Simulation summary

[HSE06] Hf3Zr2TaN6 in No. 156, neutral Hf-on-Zr antisite (site 2 of 2), 48-atom cell: DOS near EF (about ±0.4 eV) = 0.223 states/eV per atom
[rSCAN] TiTaGe in No. 189: DOS near EF (about ±0.4 eV) = 0.748 states/eV per atom
[PBEsol] fct CoPt: DOS near EF (about ±0.4 eV) = 1.171 states/eV per atom, spin polarization around the Fermi energy = -53.83 %, highest spin moment of any atom = 1.864 μ_B; vs measured: ordered moment = 1.7 μB (for Co, on a powder)
[PBEsol] Sc4As3Se in No. 221, Br substitutional on Se, 1 in 4: DOS near EF (about ±0.4 eV) = 0.277 states/eV per atom
[LDA] Ge2SiC in No. 6, Ga substitutional on Si (next to 3 C), 1 in 6: DOS near EF (about ±0.4 eV) = 0.083 states/eV per atom
[optB88-vdW] Pt3Ni3Ge2Si4 in Pmm2, As substituting for Si (site 3 of 4), 1 in 16: DOS near EF (about ±0.4 eV) = 0.312 states/eV per atom
[SOGGA] Li2CdCoN2 in No. 8: DOS near EF (about ±0.4 eV) = 0.496 states/eV per atom
[HSE06] RuO2 in No. 205: DOS near EF (about ±0.4 eV) = 0.297 states/eV per atom
[r²SCAN] yuanjiangite (AuSn), Ga substitutional on Au, 25% Ga: DOS near EF (about ±0.4 eV) = 0.380 states/eV per atom
[WC] Pd9AuSn2 in No. 123: DOS near EF (about ±0.4 eV) = 0.799 states/eV per atom
[r2SCAN+rVV10] CuAl2-type Ta2Ni: DOS near EF (about ±0.4 eV) = 0.833 states/eV per atom
[PBEsol] Hf3AuCu2Zn3 in No. 157, Ta substitutional on Hf, 1 in 9: DOS near EF (about ±0.4 eV) = 0.571 states/eV per atom
[HSE06] Zr3Ti3GeSi2 in No. 157, neutral Zr vacancy, 27-atom cell: DOS near EF (about ±0.4 eV) = 0.551 states/eV per atom
[HSE06] TaNi7As2 in No. 139: DOS near EF (about ±0.4 eV) = 0.527 states/eV per atom
[sX-LDA] Ca2ZnNBi in P4/mmm: DOS near EF (about ±0.4 eV) = 0.102 states/eV per atom
[vdW-DF] Zr2Pd2Cu2GaAl in No. 115, neutral Pd-on-Cu antisite, 32-atom cell: DOS near EF (about ±0.4 eV) = 0.443 states/eV per atom
[r²SCAN] In3Al5N6P2 in No. 156, Ge substitutional on Al (site 2 of 5), 1 in 15: DOS near EF (about ±0.4 eV) = 0.078 states/eV per atom
[r²SCAN] NbRuCo4 in F-43m, Ir substituting for Co, 1 in 16: DOS near EF (about ±0.4 eV) = 0.921 states/eV per atom, spin polarization around the Fermi energy = -49.73 %, total spin moment per cell = 29.57 μ_B, highest spin moment of any atom = 1.934 μ_B
[SOGGA] Sc3Fe4Ge2Si2 in No. 71 (remark: not the ground state): DOS near EF (about ±0.4 eV) = 0.901 states/eV per atom, spin polarization around the Fermi energy = -36.67 %, highest spin moment of any atom = 1.555 μ_B
[r²SCAN] MnFeAl2 in No. 63, neutral Al-on-Fe antisite, 32-atom cell (remark: doubtful): DOS near EF (about ±0.4 eV) = 0.532 states/eV per atom, spin polarization around the Fermi energy = -38.94 %, total spin moment per cell = 34.63 μ_B, highest spin moment of any atom = 3.400 μ_B
[HSE06] TaPtSe2Te2 in No. 164, Bi substitutional on Se, 1 in 8: DOS near EF (about ±0.4 eV) = 0.327 states/eV per atom
[LDA] Ti2GaC in R3m, Al substituting for Ga, 25% Al: DOS near EF (about ±0.4 eV) = 0.440 states/eV per atom
[HSE03] Zr3W3Al2C4 in No. 156: DOS near EF (about ±0.4 eV) = 0.359 states/eV per atom
[HSE12] Hf5Ir3 in No. 193, Sc substitutional on Hf (8-fold site), 1 in 20: DOS near EF (about ±0.4 eV) = 0.622 states/eV per atom